* Cu [Fm-3m, #225], (210) surface plane, vicinal to (110), no surface reconstruction: LDA on rescaled PBEsol geometries (remark: not checked against measurements) E_vac − EF 4.7 eV; vs experiment: work function 4.37 eV ((210) face)
* WSi₂ [I4/mmm, #139], (103) surface plane, axes: 3.2 × 3.2 × 7.9 Å: RPBE//rev-vdW-DF2 (remark: not checked against measurements) E_vac − EF 4.4 eV; vs experiment: WSi2 (I4/mmm): work function 4.62 eV
* TaAl3 [I4/mmm], (001) surface, D022 structure, 17.0 Å slab, relaxed in the 1×1 cell, cut between atomic planes 2.12 Å apart, with Al outermost on one side and Ta and Al on the other: r²SCAN E_vac − EF (on the side cut with Al outermost) 4.3 eV, E_vac − EF (on the side cut with Ta and Al outermost) 4.5 eV
* W(110) with Mg in a quarter of its top layer: RPBE (remark: the added element's arrangement is assumed) E_vac − EF 4.3 eV